compound & symmetry & case & theory & remark & result & measured \\
\hline
Sn$_{4}$S$_{7}$Se & No. 156 & - & PBE0@PBE & - & calculated energy gap 2.04 eV & - \\
GaB$_{4}$P$_{5}$ & No. 8 & - & GGA-PBEsol & - & cell parameter a 11.00 Å; b-axis length 3.301 Å; lattice parameter c 8.165 Å; ρ$_{calc}$ 3.428 g/cc; average nearest-neighbor distance ⟨d$_{NN}$⟩ 1.997 Å; β angle of the conventional unit cell 118.9 degrees & - \\
TaNbCo4 & P-6m2 & +2% biaxial strain in the (0001) plane, other dimensions held & GGA-PBEsol & - & average nearest-neighbor distance ⟨d$_{NN}$⟩ 2.499 Å; shortest center-to-vertex distance in the Ta coordination polyhedron 2.758 Å; maximum distance from Ta to its first-shell neighbors 2.933 Å & - \\
cubic Cs$_{3}$Sb & - & - & r²SCAN & - & electron effective mass 0.19 m_0 & - \\
BiSb$_{3}$S$_{6}$ & No. 160 & - & r2SCAN+D3(BJ) & - & electron effective mass 0.22 m_0 & - \\
orthorhombic SiS2 & Ibam & - & HSE06 & - & calculated minimum direct band gap 4.171 eV & - \\
Ag$_{3}$In$_{3}$GaSb & No. 6 & - & revPBE & - & density of states N(E) averaged over approximately E$_{F}$ ± 0.2 eV 0.347 states/eV per atom & - \\
Fe$_{3}$NiSi & No. 198 & +2.4% biaxial strain in the (001) plane & GGA-PBEsol & - & density of states N(E) averaged over approximately E$_{F}$ ± 0.4 eV 0.928 states/eV per atom; spin polarization ratio near the Fermi energy -29.71 %; largest atomic spin magnetic moment 2.212 μ_B; strain energy 12.11 meV atom⁻¹; ⟨σ$_{∥}$⟩ (tension positive) 7.201 GPa & - \\
MgZnO$_{2}$ & No. 156 & - & rigid-ion Morse (force field) & - & volume 11.8 Å³/atom & - \\
hexagonal InN & - & - & r2SCAN+D4 & - & volume 15.5 Å³/atom & volume 15.39 Å³/atom (diffraction) \\
CoCuAl2 & P4/mmm & - & LAK & doubtful: it includes the strain energy of another functional's geometry & ΔH$_{f}$ -0.30 eV/atom & - \\
Ta$_{2}$Si$_{4}$CGe$_{5}$ & No. 156 & - & GGA-PBE & - & volume 17.4 Å³/atom & - \\